Computed values

[PBE0] crednerite CuMnO2, structure optimized with r2SCAN+U: computed direct band gap = 3.09 eV
[r2SCANh] CaPtO3 in Cmcm: computed direct band gap = 2.80 eV
[PBE+D3] orthorhombic RbSb in P212121: computed direct band gap = 0.61 eV; vs experimental value: band gap 0.88 eV
[DFT-LDA] triclinic LiSrAl3N4 in P-1: computed direct band gap = 3.07 eV
[G₀W₀@r2SCAN, plus r2SCAN's shift by spin-orbit coupling] orthorhombic K2AgVS4 in Fddd, structure from r2SCAN with the rVV10 vdW correction: computed direct band gap = 2.72 eV
[HSEsol] tetragonal Eu2ZnGe2OS6 in P-421m: computed direct band gap = 1.90 eV; vs experimental value: band gap 2.35 eV (powder, diffuse reflectance)
[HSE06 hybrid DFT] YInO3 in P63cm: computed direct band gap = 3.91 eV
[CAM-B3LYP] alpha-BiTaO4, r2SCAN-optimized structure: computed direct band gap = 7.53 eV; vs experimental value: BiTaO4 (P-1): band gap 2.77 eV (powder, UV-visible diffuse reflectance)
[revPBE+D3] monoclinic Ba6SbB3S12 in P21/c: computed direct band gap = 2.54 eV
[PBE0] Cs2TeI6 in Fm-3m: computed direct band gap = 2.93 eV
[PBE0] monoclinic Li2ZrO3: computed direct band gap = 6.35 eV; vs experimental value: smallest direct gap 5.5 eV (powder, UV-vis diffuse reflectance)
[G₀W₀@r2SCAN] Na2SrGeS4 in R3c, on the r2SCAN structure: computed direct band gap = 4.68 eV; vs experimental value: optical gap 3.8 eV (at an unstated temperature, from the absorption edge)
[QSGW with the vertex] rhombohedral Sb2Te3, structure from r2SCAN with the rVV10 vdW correction: computed direct band gap = 0.48 eV
[HISS] monoclinic CsLaP4O12 in P21, r2SCAN-optimized structure: computed direct band gap = 8.11 eV
[LC-ωPBE] demicheleite-(Cl) (BiSCl) in Pnma, structure from r2SCAN with the rVV10 vdW correction: computed direct band gap = 7.15 eV; vs experimental value: band gap 1.89 eV (SbSI type)
[evGW0] tetragonal PtS, r2SCAN-optimized structure: computed direct band gap = 1.60 eV; vs experimental value: optical gap 0.8 eV (tetragonal, B17, polycrystal)